Simulation summary

formula & space group & system & measured & method & remark & result \\
\hline
layered LiFeO2 & R-3m & - & - & a learned potential, quasi-harmonic to first order, on a structure that the potential relaxed and DFT didn't & - & direction-averaged linear CTE at room temperature (MLIP) 15.2 ppm/°C; mean Grüneisen constant at room temperature using a machine-learned force field 1.60; MLIP-predicted isochoric thermal pressure coefficient at room temperature 5.71 MPa/K; linear thermal expansion coefficient along the a axis at room temperature from a machine-learning potential 12.5 ppm/°C; linear thermal expansion coefficient along the b axis at room temperature from a machine-learned potential 12.5 ppm/°C; linear thermal expansion coefficient α_c at room temperature calculated with a machine learning interatomic potential 20.5 ppm/°C \\
dysprosium orthogallate (DyGaO3) & No. 185 & - & - & r2SCAN meta-GGA & - & maximum electromechanical coupling coefficient k_t² 0.0 %; maximum longitudinal piezoelectric strain coefficient 0.6 pC/N; highest longitudinal piezoelectric stress constant 0.11 C m⁻²; maximum e31,f 0.07 C m⁻²; g_33,max 5.8 mV m/N; largest ratio of the squared effective piezoelectric coefficient e31,f to the absolute permittivity 0.0 GPa \\
Ba6Sb3Te2F11 & P3m1 & - & - & HSE06+D3 & - & average volume per atom 22.6 Å^3/atom \\
InCsBr3 & No. 225 & gap: HSE06, wavelength: 589, thickness: 500 & - & r2SCAN+rVV10 with independent particles and HSE06's gap, where absorption reaches 1 per μm & by direct transitions alone, 0.75 eV above the indirect gap & absorption onset (α = 1 μm⁻¹) 1.82 eV \\
indium sesquitelluride (In2Te3) & No. 44 & - & - & r2SCAN+rVV10 & - & net magnetization 0.00 μ_B/atom \\
spinel magnesium indate & - & - & - & r2SCAN meta-GGA & - & crystal density 5.90 g cm⁻³; ΔE vs. competing phases 39 meV atom⁻¹; E_coh 4.69 eV/atom \\
indium monobromide (InBr) & No. 129 & - & - & optB86b-vdW & - & net magnetization 0.00 μ_B/atom \\
plumbous iodide (PbI2) & No. 62 & - & PbI2 (R-3m): volume = 41.84 Å³/atom (diffraction) & r2SCAN+rVV10 & - & average volume per atom 43.3 Å^3/atom \\